Computed values

| compound | space group | system | theory | remark | maximum local spin moment [μB] | lab value |
|---|---|---|---|---|---|---|
| MnCu3O4 | Fmmm | - | r²SCAN | - | 3.318 | - |
| BaVAs2O8(100) slab | C2/m, monoclinic | 12.3-Å-thick slab | HSE12s | - | 0.191 | - |
| ZnCrAlS4 | Imma | - | r²SCAN | - | 2.872 | - |
| Li2EuGeS4 | I-42m, tetragonal | - | GGA-PBEsol | - | 6.827 | - |
| CoO | P63mc | - | LDA | not the ground state | 0.870 | CoO (Fm-3m): ordered moment 3.98 μB (for Co) |
| InFe3Ir4O14 | R-3m | - | HSE | not the ground state; doubtful | 4.178 | - |
| Rb2VF2Cl4 | C2/m | - | r²SCAN | - | 0.799 | - |
| Ag2FeSiS4 | Pc, monoclinic | - | r²SCAN+rVV10 | - | 3.359 | - |
| CuCoGaO4 | Imma | - | r²SCAN | not the ground state | 2.745 | - |
| PbMn2I6 | C2/m, monoclinic | nanosheet, 2-layer slab | LDA | - | 4.309 | - |
| wolframite-type MgMoO4 | - | Si substituting for Mg, 1-in-4 replacement | r²SCAN | doubtful: two programs disagree under PBEsol | 0.508 | - |
| NaCl-type SnTe | - | Re substituting for Sn, 1-in-16 replacement | GGA-PBEsol | - | 0.605 | - |
| KLiRhF6 | P312, trigonal | - | TASK | - | 0.777 | - |
| Mn3GaN | R-3m, rhombohedral | - | GGA-PBEsol | - | 0.897 | Mn3GaN (cubic, Pm-3m): ordered moment 2.34 μB (for Mn, 4.2 K) |
| SrFeOsO6 | P312, trigonal | - | HSEsol | doubtful | 2.372 | - |
| TaVO5 | Pnma | Ge substituting for O (site 3 of 4), 1 in 20 | BEEF-vdW | doubtful: differences from other cells or methods may come from unequal k-meshes, smearings or other settings | 1.340 | - |
| CuGeO3 | P21/c | (010) surface, 10.1 Å film | GGA-PBEsol | doubtful: two programs disagree under PBEsol | 0.609 | - |
| CuV2O6 | P-1 | - | EV93 | - | 0.582 | ordered moment 0.72 μB (triclinic, for Cu, 0 K, powder neutron diffraction with NMR extrapolation) |
| Li2CrF6 | P42/mnm | - | r²SCAN | - | 1.728 | - |
| Fe3Co2Ni | P3m1 | (11-20) surface, 6.1 Å film | HISS | not the ground state | 3.328 | - |
| MnNiS4 | - | nanosheet | r²SCAN+rVV10 | - | 3.041 | - |
| InSn2Br5 | Fmmm, orthorhombic | Zn substituting for In, 1-in-4 replacement | HSE | - | 0.420 | - |
| Mg4NiO5 | C2/m | (100) surface, 17.1 Å film | r²SCAN+rVV10 | - | 1.664 | - |
| AmOCl | P4/nmm, tetragonal | - | LDA+U | - | 5.328 | - |